Simulation summary

When Ni$_{4}$Be$_{2}$GeSi (P4/mmm, no. 123) is calculated with r2SCAN, the compression modulus is 203 GPa. We ran r²SCAN+rVV10 on the Mo$_{2}$Tc(110) surface (I4/mmm, no. 139) and found that its WF is 4.78 eV. When HfTiGe$_{4}$ (F222, no. 22) is calculated with r2SCAN, the ΔH$_{f}$ is -0.40 eV per atom. Experiment gives KCuO2 (Cmcm) a volume of 17.33 Å³/atom (diffraction). We ran r²SCAN+U on KCuO$_{2}$ (potassium cuprate(III)) (Pmmm, no. 47) and found that its V/N is 14.0 Å3/atom. When YTa$_{2}$O$_{5}$N (Pc, no. 7) is calculated with HSE06, on the structure from HSEsol, the high-frequency dielectric constant (HSE06) is 4.98. We ran r2SCAN on the Sc$_{2}$Pt$_{2}$GeTe(101) surface (I$\bar{4}$2d, no. 122) and found that its IP is 3.84 eV. We ran r²SCAN+rVV10 on Cs$_{7}$NbBi$_{2}$Sb$_{2}$ (Pmn2$_{1}$, no. 31) and found that its volumetric mass density is 4.93 g/cm³, its ΔE vs. competing phases is 53 meV per atom and its cohesive energy of the solid is 2.42 eV per atom. We ran r2SCAN on Bi2Ir2O7 (Imma) and found that its shear modulus G is 86 GPa and its Young's modulus of elasticity is 225 GPa. When the (130) surface of Ti4GaN2 (Cmcm) is calculated with r2SCAN, the surface energy per unit area is 1.82 J/m2. We ran r²SCAN with the gap of HSE06, with independent particles on Ba$_{3}$TaNb$_{5}$Si$_{4}$O$_{26}$ (Cm, no. 8) and found that its imaginary part of the film's refractive index at 193 nm is 1.14 and its film refractive index at 193 nm is 2.18. When LiCu2Bi8Sb (P3m1) is calculated with r²SCAN+rVV10, the ΔH$_{f}$ is 0.00 eV per atom. We ran PBEsol on the (100) surface of Pd2AgHg (I4/mmm) and found that its surface energy per unit area is 1.29 J/m2. We ran r2SCAN on the (012) surface of CuSF (P-1) and found that its WF is 5.62 eV. When Ba$_{3}$LaLu$_{2}$ScO$_{9}$ (R3, no. 146) is calculated with r2SCAN, the ΔH$_{f}$ is -3.45 eV per atom. We ran r2SCAN on NiGa (P6/mmm, no. 191) and found that its compression modulus is 147 GPa. We ran PBEsol on Sc$_{5}$MoTcC$_{7}$ (Amm2, no. 38) and found that its volumetric mass density is 4.94 g/cm³ and its total DOS at the Fermi energy is 0.27 per eV per atom. When Bi$_{2}$FeCrO$_{6}$ (bismuth iron chromium oxide) (P2$_{1}$, no. 4) is calculated with r²SCAN+U, the ΔH$_{f}$ is -1.68 eV per atom. When Sc4Ti3O12 (R3m) is calculated with r2SCAN, the maximum thickness-extensional electromechanical coupling k_t² is 4.4 %, the d$_{33}$,max is 9.2 pC/N, the e$_{33}$,max is 1.52 C/m², the maximum e$_{31}$,f is 2.00 C/m², the piezoelectric voltage coefficient g$_{33}$ along the direction of its maximum is 45.0 mV m/N and the maximum energy harvesting figure of merit e$_{31}$,f²/ε is 12.7 GPa. We ran HSE06 on ZnAlSbTe (R3m) and found that its theoretical energy band gap is 2.01 eV. When the Zr$_{2}$Tc$_{2}$C$_{3}$(31$\bar{1}$) surface (C2/m, no. 12) is calculated with PBEsol, the surface energy per unit area is 1.90 J/m2. We ran r2SCAN on CaTi2SnO6 (Pmc21) and found that its shear modulus G is 44 GPa and its Young's modulus of elasticity is 119 GPa. We ran HSE06 on Na$_{2}$Ga$_{3}$N$_{3}$H$_{2}$ (R3m, no. 160) and found that its net spin moment is 0.00 μ_B/atom. When Pt13V8O42 (C2/m) is calculated with r²SCAN+U (remark: the magnetic order is undecided), the maximum local magnetic moment is 0.88 Bohr magnetons, the magnetization is 0.07 T and the FM stabilisation energy against the most favourable competing order is -1 meV per magnetic atom. We ran r2SCAN on ScGaTi2Sn2Nb2O16 (P2) and found that its net spin moment is 0.00 μ_B/atom. Experimentally, W2B (I4/mcm) has a density of 17.14 g/cm³ (γ, tetragonal). When W$_{2}$B (ditungsten boride) (I4/mcm, no. 140) is calculated with r2SCAN, the volumetric mass density is 17.09 g/cm³, the ΔE vs. competing phases is -13 meV per atom, the cohesive energy of the solid is 7.64 eV per atom and the total DOS at the Fermi energy is 0.54 per eV per atom. When LiTaSF$_{4}$ (Imm2, no. 44) is calculated with r²SCANh, the ΔH$_{f}$ is -2.94 eV per atom. We ran r²SCAN+rVV10 on YTiSi (P4/nmm, no. 129) and found that its majority-minus-minority spin polarisation of the current is -11 %, its rms Fermi velocity is 4.04 10⁵ m/s, its lowest plasma frequency ω$_{p}$ along any direction is 1.83 eV, its resistivity–mean free path product is 25.3 10⁻¹⁶ Ω m², its resistivity–mean free path product along the most favorable axis is 19.8 10⁻¹⁶ Ω m² and its resistivity times electron mean free path along the axis where the product is largest is 56.1 10⁻¹⁶ Ω m². We ran HSE06 on ScSbTe3 (Pnma) and found that its theoretical lowest direct bandgap is 1.18 eV. When W2Si3As3S4 (P312) is calculated with HSE06, the theoretical lowest direct bandgap is 2.31 eV. We ran r2SCAN on Cu$_{3}$Au$_{3}$Ta$_{2}$Te$_{8}$ (R3m, no. 160) and found that its V/N is 28.7 Å3/atom. When Ni$_{3}$H$_{2}$Se (I4/mmm, no. 139) is calculated with PBEsol, the V/N is 9.8 Å3/atom. We ran HSE06 on Be2As2O7 (Pmn21) and found that its theoretical energy band gap is 6.13 eV.